Simulation summary

formula	space group	case	method	result	expt.
CGe2O2	I-4m2	-	PBE+D3(BJ)	elastic constant C33 40.62 GPa; elastic constant C44 19.23 GPa; Poisson's ratio from the Hill-averaged bulk and shear moduli 0.224	-
H4Li2Pd	I4/mmm	-	PBE	elastic constant C33 65.45 GPa; elastic constant C44 4.08 GPa; Poisson's ratio from the Hill-averaged bulk and shear moduli 0.316	-
I6LiNa2Sb	P4/m	-	PBE	elastic constant C33 44.10 GPa; elastic constant C44 4.28 GPa; Poisson's ratio from the Hill-averaged bulk and shear moduli 0.351; longitudinal sound velocity vl (polycrystalline) 2.194 km/s; polycrystalline shear wave velocity 1.050 km/s; Debye temperature from elastic wave velocities 102.9 K	-
hexagonal diamond elemental silicon	P63/mmc	-	PBE	elastic constant C33 205.4 GPa; elastic constant C44 48.94 GPa; Poisson's ratio from the Hill-averaged bulk and shear moduli 0.217; calculated Vickers hardness (empirical relation) 9.329 GPa; longitudinal sound velocity vl (polycrystalline) 8.648 km/s; polycrystalline shear wave velocity 5.202 km/s	Si (Fd-3m): Knoop hardness = 1100 kgf/mm² (298 K), longitudinal speed of sound = 8.4 km/s (298 K), transverse speed of sound = 5.34 km/s; Si (cubic, Fd-3m): Poisson's ratio = 0.28
2H-aluminium nitride	-	-	PBEsol	elastic constant C33 355.6 GPa; elastic constant C44 111.7 GPa; Poisson's ratio from the Hill-averaged bulk and shear moduli 0.253; calculated Vickers hardness (empirical relation) 18.09 GPa; longitudinal sound velocity vl (polycrystalline) 10.55 km/s; polycrystalline shear wave velocity 6.069 km/s	C33 = 388.5 GPa (single crystal, ultrasonic pulse-echo), C44 = 125 GPa (wurtzite, 298 K), Poisson's ratio = 0.25 (ceramic, 298 K), Knoop hardness = 1200 kgf/mm² (ceramic, 100 g load), longitudinal speed of sound = 10400 m/s (single crystal, thickness extensional mode), transverse speed of sound = 6333 m/s (wurtzite)
Ba2O6SnZr	P4/mmm	-	AM05	elastic constant C33 291.7 GPa; elastic constant C44 88.88 GPa; Poisson's ratio from the Hill-averaged bulk and shear moduli 0.231; longitudinal sound velocity vl (polycrystalline) 6.428 km/s; polycrystalline shear wave velocity 3.804 km/s; Debye temperature from elastic wave velocities 513.7 K	-
CdHgS2	P3m1	-	PBEsol	elastic constant C33 93.83 GPa; elastic constant C44 13.85 GPa; Poisson's ratio from the Hill-averaged bulk and shear moduli 0.376; longitudinal sound velocity vl (polycrystalline) 3.646 km/s; polycrystalline shear wave velocity 1.627 km/s; Debye temperature from elastic wave velocities 186.5 K	-
wurtzite CdSe	P63mc	-	PBEsol	elastic constant C33 82.36 GPa; elastic constant C44 12.77 GPa; Poisson's ratio from the Hill-averaged bulk and shear moduli 0.370; longitudinal sound velocity vl (polycrystalline) 3.574 km/s; polycrystalline shear wave velocity 1.624 km/s; Debye temperature from elastic wave velocities 179.0 K	C33 = 84.3 GPa (hexagonal, single crystal, 298 K), C44 = 13.2 GPa, Poisson's ratio = 0.37, longitudinal speed of sound = 3.63 km/s, transverse speed of sound = 1540 m/s (hexagonal, class 6mm, piezoelectrically stiffened shear mode v4D), Debye temperature = 181 K
InAlP2	P3m1	on the lattice of InAlAs2	PBEsol+D3(BJ)	elastic constant C33 117.1 GPa; elastic constant C44 30.77 GPa; Poisson's ratio from the Hill-averaged bulk and shear moduli 0.199; longitudinal sound velocity vl (polycrystalline) 5.356 km/s; polycrystalline shear wave velocity 3.282 km/s; Debye temperature from elastic wave velocities 368.3 K	-
I6PbSn	R3	-	PBE+D3	elastic constant C33 18.35 GPa; elastic constant C44 4.91 GPa; Poisson's ratio from the Hill-averaged bulk and shear moduli 0.302	-
InN4Sc2Y	I4/mmm	-	PBEsol	elastic constant C33 339.8 GPa; elastic constant C44 126.3 GPa	-
Al2AsP	P3m1	-	LDA	elastic constant C33 165.0 GPa; elastic constant C44 34.13 GPa; Poisson's ratio from the Hill-averaged bulk and shear moduli 0.280; calculated Vickers hardness (empirical relation) 6.377 GPa; longitudinal sound velocity vl (polycrystalline) 6.661 km/s; polycrystalline shear wave velocity 3.680 km/s	-
AlB2-type zirconium boride	-	-	PBEsol	elastic constant C33 453.7 GPa; elastic constant C44 265.9 GPa; Poisson's ratio from the Hill-averaged bulk and shear moduli 0.134; longitudinal sound velocity vl (polycrystalline) 9.634 km/s; polycrystalline shear wave velocity 6.265 km/s; Debye temperature from elastic wave velocities 946.6 K	C33 = 436 GPa (hexagonal), C44 = 247.5 GPa (single crystal, 300 K), Poisson's ratio = 0.144 (298 K), Debye temperature = 585 K
HfSSe	P3m1	-	PBE+D3(BJ)	elastic constant C33 44.92 GPa; elastic constant C44 12.85 GPa	-
Hf3AlC2 MAX phase	P63/mmc	-	r2SCAN	elastic constant C33 301.0 GPa; elastic constant C44 125.4 GPa; Poisson's ratio from the Hill-averaged bulk and shear moduli 0.185; longitudinal sound velocity vl (polycrystalline) 5.639 km/s; polycrystalline shear wave velocity 3.506 km/s; Debye temperature from elastic wave velocities 464.1 K	-
B4NbZr	P6/mmm	on the lattice of TiNbB4	r2SCAN	elastic constant C33 633.8 GPa; elastic constant C44 343.9 GPa; Poisson's ratio from the Hill-averaged bulk and shear moduli 0.194; longitudinal sound velocity vl (polycrystalline) 10.44 km/s; polycrystalline shear wave velocity 6.435 km/s; Debye temperature from elastic wave velocities 1021 K	-
InAl2Sb3	P3m1	-	LDA	elastic constant C33 99.66 GPa; elastic constant C44 23.75 GPa	-
AlN2Sc	R-3m	-	LDA	elastic constant C33 535.9 GPa; elastic constant C44 151.3 GPa; Poisson's ratio from the Hill-averaged bulk and shear moduli 0.219; longitudinal sound velocity vl (polycrystalline) 10.33 km/s; polycrystalline shear wave velocity 6.197 km/s; Debye temperature from elastic wave velocities 964.2 K	-
SiGe	I-4m2	-	r2SCAN	elastic constant C33 148.8 GPa; elastic constant C44 75.03 GPa; Poisson's ratio from the Hill-averaged bulk and shear moduli 0.207; calculated Vickers hardness (empirical relation) 9.479 GPa; longitudinal sound velocity vl (polycrystalline) 6.596 km/s; polycrystalline shear wave velocity 4.010 km/s	-
tetragonal magnesium dihydride	-	-	PBE+D4	elastic constant C33 128.8 GPa; elastic constant C44 37.75 GPa; Poisson's ratio from the Hill-averaged bulk and shear moduli 0.198; longitudinal sound velocity vl (polycrystalline) 8.026 km/s; polycrystalline shear wave velocity 4.927 km/s; Debye temperature from elastic wave velocities 751.7 K	-
Ag3CuI4	R-3m	-	GFN1-xTB (tight binding)	elastic constant C33 82.68 GPa; elastic constant C44 23.78 GPa	-
Al3AsN2	P3m1	-	PBE	elastic constant C33 251.6 GPa; elastic constant C44 35.59 GPa; Poisson's ratio from the Hill-averaged bulk and shear moduli 0.318; calculated Vickers hardness (empirical relation) 7.125 GPa; longitudinal sound velocity vl (polycrystalline) 6.954 km/s; polycrystalline shear wave velocity 3.593 km/s	-
wurtzite beryllium telluride	P63mc	-	PBE+D3(BJ)	elastic constant C33 145.6 GPa; elastic constant C44 34.44 GPa	-
SnSi3C2Ge2	P3m1	-	revPBE+D3(BJ)	elastic constant C33 276.7 GPa; elastic constant C44 54.91 GPa; Poisson's ratio from the Hill-averaged bulk and shear moduli 0.240; calculated Vickers hardness (empirical relation) 8.886 GPa; longitudinal sound velocity vl (polycrystalline) 6.087 km/s; polycrystalline shear wave velocity 3.562 km/s	-
MgGeO3	R-3	on the lattice of MgSnO3	PBE	elastic constant C33 157.9 GPa; elastic constant C44 33.44 GPa; Poisson's ratio from the Hill-averaged bulk and shear moduli 0.226; longitudinal sound velocity vl (polycrystalline) 5.864 km/s; polycrystalline shear wave velocity 3.490 km/s; Debye temperature from elastic wave velocities 506.6 K	unstrained MgGeO3 (ilmenite structure, R-3): longitudinal speed of sound = 7.97 km/s (polycrystal), transverse speed of sound = 4.21 km/s (polycrystal)
GaBP2	R3m	on the lattice of AlBP2	PBEsol	elastic constant C33 265.0 GPa; elastic constant C44 71.18 GPa; Poisson's ratio from the Hill-averaged bulk and shear moduli 0.197; longitudinal sound velocity vl (polycrystalline) 7.498 km/s; polycrystalline shear wave velocity 4.608 km/s; Debye temperature from elastic wave velocities 602.9 K	-
SnO	P4/nmm	on the lattice of PbO	rev-vdW-DF2	elastic constant C33 11.42 GPa; elastic constant C44 14.34 GPa; Poisson's ratio from the Hill-averaged bulk and shear moduli 0.129	-
KSbO3	R-3	-	PBE	elastic constant C33 75.65 GPa; elastic constant C44 20.43 GPa; Poisson's ratio from the Hill-averaged bulk and shear moduli 0.285; longitudinal sound velocity vl (polycrystalline) 4.925 km/s; polycrystalline shear wave velocity 2.699 km/s; Debye temperature from elastic wave velocities 354.7 K	-
GaAlAsSb	P3m1	-	PBEsol	elastic constant C33 126.9 GPa; elastic constant C44 27.17 GPa; Poisson's ratio from the Hill-averaged bulk and shear moduli 0.263; calculated Vickers hardness (empirical relation) 5.151 GPa; longitudinal sound velocity vl (polycrystalline) 4.772 km/s; polycrystalline shear wave velocity 2.705 km/s	-
Ca3SSe2	P-6m2	-	PBE+D3	elastic constant C33 117.0 GPa; elastic constant C44 30.80 GPa	-
In3P2As	P3m1	-	r2SCAN	elastic constant C33 122.8 GPa; elastic constant C44 28.34 GPa; Poisson's ratio from the Hill-averaged bulk and shear moduli 0.285; calculated Vickers hardness (empirical relation) 4.893 GPa; longitudinal sound velocity vl (polycrystalline) 4.643 km/s; polycrystalline shear wave velocity 2.546 km/s	-
Cd2HgTe3	P3m1	-	r2SCAN	elastic constant C33 66.53 GPa; elastic constant C44 12.11 GPa; Poisson's ratio from the Hill-averaged bulk and shear moduli 0.344; longitudinal sound velocity vl (polycrystalline) 3.053 km/s; polycrystalline shear wave velocity 1.488 km/s; Debye temperature from elastic wave velocities 151.6 K	-